{"formula": "RbBaIrH6", "sg": "F-43m", "xc": "r²SCAN", "volume per atom [Å3/atom]": 15.1}
{"formula": "Sc2C", "sg": "P-3m1", "xc": "r²SCAN", "flat-surface absorptance averaged over the solar spectrum [%]": 61, "quasi-static Q_LSPR (−ε_1/ε_2) at 633 nm": 0.00, "reflectance at 633 nm [%]": 32, "visible light transmittance of a film 10 nm thick [%]": 45, "difference in %R between polarizations (λ = 633 nm) [points]": 1, "second-highest principal plasma energy divided by the highest": 1}
{"formula": "YZrAs2", "sg": "R-3m", "xc": "isotropic Eliashberg theory in PBEsol", "isotropic Migdal–Eliashberg critical temperature [K]": 0.4}
{"formula": "BaBr2Cl4", "sg": "C2/m", "xc": "r²SCAN", "volume per atom [Å3/atom]": 34.4}
{"formula": "GeH", "sg": "P63mc", "xc": "r2SCAN+D4", "mass density [g cm⁻³]": 3.55}
{"formula": "PdHg4", "sg": "Im-3m", "xc": "r2SCAN+rVV10", "net magnetic moment μ [μB per atom]": 0.00}
{"formula": "LaBO3", "sg": "Pnma", "xc": "PBE0", "DFT-PBE0 energy gap E_g [eV]": 7.45}
{"formula": "HfTaZn4", "sg": "P-6m2", "xc": "r²SCAN", "calculated VBM–CBM gap [eV]": 0.00}
{"formula": "Cs2AgPdI5", "sg": "Pmm2", "xc": "r2SCAN+rVV10, averaged at 300 K", "avg. m_h* [m_e]": 1.91}
{"formula": "KSrBr3", "sg": "R-3", "xc": "r2SCAN+rVV10", "heat of formation [eV atom⁻¹]": -2.22}
{"formula": "TaSi2", "sg": "Cmcm", "xc": "r2SCAN+rVV10", "net magnetic moment μ [μB per atom]": 0.00}
{"formula": "TaOCl2", "sg": "C2/m", "xc": "HSE", "net magnetic moment μ [μB per atom]": 0.00}
{"formula": "BiSeCl", "sg": "Pnma", "xc": "r2SCAN+rVV10", "E_compound − E_competing phases [meV/atom]": 30}
{"formula": "Tl4CdTe3", "sg": "I4/mcm", "xc": "HSE06 with spin-orbit coupling", "E_g (HSE06+SOC) [eV]": 0.06, "signed inversion gap at the HSE06 level (positive if normal, negative if inverted) [eV]": -1.07, "HSE06 topological band gap [eV]": 0.06}
{"formula": "BaNi2Zn3Al6", "sg": "P6/mmm", "xc": "GGA-PBEsol", "electron-phonon resistivity at 300 K [μΩ-cm]": 23.1}
{"formula": "Cu3PS4", "sg": "Pmn21", "xc": "r2SCAN+rVV10", "hole effective mass in the heaviest direction [m_e]": 1.36, "vertical energy spacing from the valence band edge to the next band below [eV]": 0.43, "closest approach in energy of the next band to the lowest conduction band in the vicinity of the CBM [eV]": 0.00, "minimum splitting between the top two valence bands near the VBM [eV]": 0.01, "heavier-carrier mean m* [m_e]": 1.02}
{"formula": "Ge2SeSF4", "sg": "Imm2", "xc": "r2SCAN+D4", "mass density [g cm⁻³]": 3.82, "E_compound − E_competing phases [meV/atom]": 65}
{"formula": "Cd3PI3", "sg": "Pmm2", "xc": "r2SCAN with spin-orbit coupling", "r2SCAN overall share of conduction-band-edge spins along a single axis [%]": 60, "valley splitting at the valence band maximum (r2SCAN) [meV]": 0.000}
{"formula": "Pt2AlTaO8", "sg": "Imm2", "xc": "r²SCAN", "heat of formation [eV atom⁻¹]": -1.89}
{"formula": "BeSiF6", "sg": "R-3", "xc": "r2SCAN+rVV10", "mass density [g cm⁻³]": 3.51, "E_compound − E_competing phases [meV/atom]": 72, "cohesive energy per atom [eV atom⁻¹]": 5.13}
{"formula": "Cs2CaSnH6", "sg": "P4mm", "xc": "derived from G₀W₀@r2SCAN (with r2SCAN's spin-orbit coupling added)", "calculated absolute difference between the G0W0+SOC band gap and 0.95 eV [eV]": 0.05}
{"formula": "LiY3SiSe7", "sg": "P63", "xc": "r2SCAN+rVV10", "highest longitudinal piezoelectric stress constant [C m⁻²]": 1.95, "d_33,max [pC/N]": 91.5, "largest g_33 over all crystal orientations [mV m/N]": 250.1, "maximum shear piezoelectric coefficient [pC/N]": 98.0, "hydrostatic piezoelectric coefficient d_h [pC/N]": 21.9, "maximum electromechanical coupling coefficient k_t² [%]": 28.0}
{"formula": "BaTaN2", "sg": "P4/nmm", "xc": "r2SCAN+rVV10", "volume per atom [Å3/atom]": 16.9}
{"formula": "Sr2Au3Hg", "sg": "Cm", "xc": "r²SCAN", "mass density [g cm⁻³]": 10.48, "E_compound − E_competing phases [meV/atom]": 4, "D(E_F) [per eV per atom]": 0.42}
{"formula": "Ta2Pt2GaAl", "sg": "P-4m2", "xc": "HSE", "volume per atom [Å3/atom]": 18.2}
{"formula": "InAlTe3", "sg": "Cc", "xc": "r2SCAN+rVV10", "mass density [g cm⁻³]": 5.13, "E_compound − E_competing phases [meV/atom]": -5, "cohesive energy per atom [eV atom⁻¹]": 3.25}
{"formula": "PmRu2CP", "sg": "Cmcm", "xc": "r²SCAN", "volume per atom [Å3/atom]": 15.0}
{"formula": "InTi4N3", "sg": "P-6m2", "xc": "r²SCAN", "calculated VBM–CBM gap [eV]": 0.00}
{"formula": "Sr2CuO3", "sg": "Immm", "measured": "band gap = 1.5 eV (single-chain cuprate)", "xc": "r2SCAN+rVV10", "calculated VBM–CBM gap [eV]": 1.14}
{"formula": "BaAuGe", "sg": "P-6m2", "xc": "r²SCAN", "heat of formation [eV atom⁻¹]": -0.72}
{"formula": "Zn2(CN2)Cl2", "sg": "C2/m", "xc": "r2SCAN+D4", "net magnetic moment μ [μB per atom]": 0.00}
{"formula": "Cu2HgTeI2", "sg": "Cmc21", "xc": "r2SCAN+rVV10", "net magnetic moment μ [μB per atom]": 0.00}